Ag3Zn4Al2 (C2/m) was studied in DFT (LDA), where its DOS near EF (about ±0.4 eV) equals 0.315 states/eV per atom. Within DFT-r2SCAN, Ti substituting for Sc (4-fold site) in Sc2CrC2 (C2/m) (1 in 12) is found to have a DOS near EF (about ±0.4 eV) of 0.555 states/eV per atom. Within PBE0, a neutral vacancy on the S sublattice in chalcopyrite-type silver iron sulfide (calculated in a cell of 40 atoms) is found to have a theoretical width of the largest electronic gap close to EF of 2.196 eV, a theoretical energy gap between occupied and unoccupied states of 2.196 eV, a net spin magnetization integrated over the cell of 0.000 Bohr magnetons and a largest local spin magnetic moment μ_spin of 3.787 Bohr magnetons. In experiments on AgFeS2 (I-42d), the band gap is 0.88 eV (nanostructure, optical measurements on nanowire ensembles). Rb3KIn4Sb4H4 (R3m) was studied in PET-OMat-S (machine-learned potential), where its formation energy from the elements equals -0.27 eV atom⁻¹.